At the DFT-LDA level, rhombohedral YAuO2 [R-3m] shows a single-crystal elastic constant C13 of 111.1 GPa, a single-crystal elastic constant C33 of 316.4 GPa, a single-crystal elastic constant C44 of 8.17 GPa and a VRH Poisson's ratio of 0.401.
According to GGA-PBEsol, monoclinic Rb2HfBr4I2 [C2/m] (-1.2% axial strain in the [010] direction) (remark: without LO-TO splitting) has a maximum zone-center phonon frequency (no LO-TO splitting) of 198 1/cm.
At the r²SCAN-L level, Ru3CuSi2 [P4/mmm] (remark: doubtful: it includes the strain energy of another functional's geometry) shows a ΔHf of -0.26 eV per atom.
At the r2SCAN meta-GGA level, orthorhombic Ag2CdGeS2Te2 [Fmm2] shows a lowest optical phonon frequency at Γ (imaginary shown as negative) of 21.02 1/cm.
According to HSE06 hybrid DFT, trigonal Mg2ZnP2 [P3m1] has a theoretical band-gap energy of 1.63 eV.
At the GGA-PBEsol level, rhombohedral Y6WO12 [R-3] (-2.4% axial strain in the [0001] direction) shows a strain energy of 5.522 meV atom⁻¹ and a uniaxial stress σ (positive in tension) of -5.641 GPa.
At the GGA-PBEsol level, monoclinic Ag4AuSn [C2] (-2.4% axial strain in the [001] direction) shows a N(E) within ~0.2 eV of EF of 0.267 states/eV per atom and a uniaxial stress σ (positive in tension) of -2.258 GPa.
According to DFT-LDA, hexagonal Hf2CAs [P63/mmc] has a N(E) within ~0.2 eV of EF of 0.591 states/eV per atom.
According to GGA-PBEsol, orthorhombic strontium peroxide [Immm] (-2% axial strain in the [100] direction) (remark: without LO-TO splitting) has a maximum zone-center phonon frequency (no LO-TO splitting) of 902 1/cm. Experiment gives unstrained SrO2 (I4/mmm) a highest zone-centre phonon of 865 cm⁻¹ (powder, Raman).
According to optB88-vdW, monoclinic Sn5GeAs6 [Cm] has a ΔHf of -0.05 eV per atom.
According to optPBE-vdW, PdGeTe4 [P2/m] has a N(E) within ~0.2 eV of EF of 0.550 states/eV per atom.
According to GGA-PBEsol, monoclinic Na4HClBr2 [P2/m] has a hole effective mass (harmonic mean over directions) of 2.055 m_0.
According to GGA-PBEsol, orthorhombic TlInZnSiTe4 [I222] (uniaxial ε_[100] = +1.5%, ε⊥ = 0) (remark: without LO-TO splitting) has a maximum zone-center phonon frequency (no LO-TO splitting) of 331 1/cm.
According to GGA-PBEsol, tetragonal Mo2Ru [I4/mmm] (remark: without LO-TO splitting) has a maximum zone-center phonon frequency (no LO-TO splitting) of 245 1/cm.
At the rVV10 level, tetragonal fluorine [I4/m] (pressurized to 0.5 GPa) shows a cell volume per atom of 14.5 Å^3/atom.
According to HSE06 hybrid DFT, tetragonal Nb3Si2 [P4/mbm] has a cell volume per atom of 15.7 Å^3/atom.